First-principles data

compound  space group  case  functional  remark  result  measured
rhombohedral SnLi8O6  R-3, #148  -  r²SCAN  -  volume 9 Å³ per atom  volume 8.77 Å³/atom (diffraction)
cubic InNi2Lu  Fm-3m, #225  -  r²SCAN  -  volume 16 Å³ per atom  -
tetragonal GeS2  I-42d, #122  gap: G0W0  the Bethe-Salpeter equation (on r²SCAN's bands, from G0W0's gap)  -  calculated photon energy of the first bright exciton (counted from G0W0's gap) 3.72 eV  -
rhombohedral ZnSi2C4  R-3m, #166  -  r²SCAN  -  density 2.02 g/cm³; energy above competing phases 960 meV/atom; cohesive energy 5.11 eV/atom  -
NiAs-type VP  P63/mmc  -  a learned potential, Reuss's bound at 300 K, on a structure that the potential relaxed and DFT didn't  -  Reuss bulk modulus at 300 K by a learned potential 152.3 GPa  -
monoclinic CaP2O6  C2/c, #15  -  r²SCAN  -  net magnetic moment 0.0 μB per atom  -
orthorhombic OsYB2  Pnma, #62  -  r²SCAN  -  volume 12 Å³ per atom  -
rhombohedral ZrPb3O6  R3, #146  -  r²SCAN, of the electrons alone, at long wavelengths  -  refractive index 2.438; birefringence 0.076  -
hexagonal Hf3N2S  P-6m2, #187  -  r²SCAN  -  formation energy -1.7 eV per atom  -
Rb2CdZnP2  Pmm2  gap: HSE06, wavelength: 589, thickness: 500  r²SCAN  -  calculated Kane energy of the transition across the least direct gap 2.78 eV  -
GaTeCl  Pnnm  -  r²SCAN, of the electrons alone  -  birefringence 0.527; refractive index 2.346  -
Li3AlP2  P-4m2  -  r²SCAN+rVV10  -  density 1.92 g/cm³; cohesive energy 3.43 eV/atom  Li3AlP2 (orthorhombic CaF2 superstructure, Ibca): density 1.9 g/cm³ (pycnometry)
triclinic SrSb2O2S2  P-1, #2  -  r²SCAN+rVV10  -  formation energy -1.5 eV per atom  -
orthorhombic PdK2As2  Cmcm, #63  -  r²SCAN+rVV10  -  static dielectric constant 12  -
hexagonal BeMgSi2C3  P63/mmc, #194  -  r²SCAN  -  volume 10 Å³ per atom  -
NaN3  R-3m  -  HSE06, of the electrons alone, at long wavelengths  -  birefringence 0.404; refractive index 1.493  size of the birefringence 0.36 (at 589 nm), refractive index 1.52 (along c)
orthorhombic SnHgSr2  Cmcm, #63  -  r²SCAN+rVV10  -  formation energy -0.7 eV per atom  -
hexagonal BeZrSi  P63/mmc, #194  -  phonons alone in r²SCAN, at 300 K  -  mean free path of electrons at 300 K in r2SCAN 31.4 nm  -
rhombohedral SnBi2Se4  R3m, #160  -  r²SCAN  -  density 6.60 g/cm³; energy above competing phases 29 meV/atom; cohesive energy 2.97 eV/atom  -
monoclinic RbSO2F  Cm, #8  -  r²SCAN  -  volume 18 Å³ per atom  RbSO2F (P21/m): volume 19.46 Å³/atom (diffraction)
orthorhombic CuNaO  Cmcm, #63  -  an independent-particle absorption spectrum (r²SCAN, shifted to HSE06's gap)  by direct transitions alone, 0.19 eV above the indirect gap  photon energy at which absorption reaches 1 per μm 2.59 eV  -
tetragonal TlLiSe  P4/nmm, #129  -  HSE06  -  net magnetic moment 0.0 μB per atom  -
monoclinic Hg3Zn2P2O8  P21/c, #14  -  r²SCAN+rVV10  -  density 6.78 g/cm³; energy above competing phases -2 meV/atom; cohesive energy 4.09 eV/atom  -
trigonal Mo2AsTeSe3  P-3m1, #164  -  r²SCAN+D4  or more  electron mass in the heaviest direction 50 mₑ; hole mass in the heaviest direction 50 mₑ  -
monoclinic Nb4Ba3RaO14  P21, #4  -  r²SCAN  -  volume 15 Å³ per atom  -
YCuO3  P63/mmc  -  r²SCAN  -  width of the hyperbolic range of photon energy 0.00 eV; chroma C* 37; lightness L* 65; redness a* -11; yellowness b* 35; share of sunlight that a flat surface absorbs 68 %  -
tetragonal Zn2Ir5SiB2  P4/mbm, #127  -  a learned potential, Reuss's bound at 300 K, on a structure that the potential relaxed and DFT didn't  -  Reuss bulk modulus at 300 K by a learned potential 264.9 GPa  -
ZnNi(CN)4  P42/mcm  -  r²SCAN  -  net magnetic moment 0.0 μB per atom  -
tetragonal AcB2C2  I4/mcm, #140  -  PBEsol, quasi-harmonic to first order  -  mean linear thermal expansion at 300 K by PBEsol 4.7 10⁻⁶/K; mean linear thermal expansion from 300 to 1000 K by PBEsol 6.1 10⁻⁶/K; mean Grüneisen parameter at 300 K by PBEsol 1.06; thermal pressure coefficient at 300 K by PBEsol 2.11 MPa/K  -
GeTe  Imm2  start: r²SCAN  G0W0@r²SCAN  -  least direct gap by G0W0 from r2SCAN 0.83 eV; excess of the least direct gap over the band gap by G0W0 from r2SCAN 0.10 eV  -
NaSbBr2F2  P-1  -  HSE06, on the structure from r²SCAN, of the electrons alone, at long wavelengths  -  birefringence in HSE06 0.191; refractive index in HSE06 1.814  -
monoclinic SbS2  C2/m, #12  -  r²SCAN+rVV10  without LO-TO splitting  highest zone-center phonon frequency 479 cm⁻¹  -